Calculations on RbLaO2 (R-3m) with PBEsol yield an elastic stiffness c33 of 102.8 GPa, an elastic stiffness c44 of 23.95 GPa, a Poisson's ratio from the Hill-averaged bulk and shear moduli of 0.281, a polycrystalline longitudinal sound velocity of 4.683 km/s, a S-wave velocity of the polycrystalline material of 2.583 km/s and a Debye temperature derived from elastic moduli of 319.6 K.

Calculations on LaPd2Si (R-3m) with r²SCAN yield an average volume per atom of 20.1 Å3/atom.

Calculations on La3Y3Zn3AlSn2 (Imm2) with TM yield an electronic DOS in a window of about ±0.4 eV centered on the Fermi energy of 0.639 states/eV per atom.

In the lab, CuI (F-43m) at ambient pressure shows a highest zone-centre phonon of 133 cm⁻¹ (single crystal, 80 K, Raman). Calculations on gamma-CuI (F-43m) (at 0.5 GPa) with PBEsol (remark: without LO-TO splitting) yield a highest optical phonon frequency at Γ of 149 1/cm.